First-principles data

Formula & Space group & Case & Functional & Remark & Calculated bandgap [eV] & measured \\
\hline
galena (PbS) & Fm-3m & - & HISS & - & 1.00 & band gap = 0.41 eV (cubic, 298 K) \\
Hf4ZrTiN2 & Cmmm & 1 + 1 superlattice & HISS & - & 0.00 & - \\
Cr8 Hf2 Nb1 Ta1 & P-4m2, No. 115 & 1 + 1 superlattice & HSE06 & - & 0.00 & - \\
BaSrIr2 & Pmc21 & - & r²SCAN & - & 0.00 & - \\
S1 Sb2 Se2 & - & freestanding sheet, two layers, turned 180°, Se over Se & HSE06+D3 & - & 0.84 & - \\
Ag2 Fe1 Hf1 Zn2 & Imm2, No. 44 & 1 + 1 superlattice & HSE06 & - & 0.00 & - \\
zirconium disulphide & R-3m, No. 166 & - & HSE12s & - & 1.62 & ZrS2 (P-3m1): band gap = 1.82 eV \\
S1 Se1 Sn1 & P3m1, No. 156 & 2 + 2 superlattice & PBEsol+D3 & doubtful: it relaxed to a cell whose proportions differ from the given one's by over 8% & 0.29 & S1 Se1 Sn1 (alloy, P-3m1): band gap = 1.59 eV (nanostructure, diffuse reflectance) \\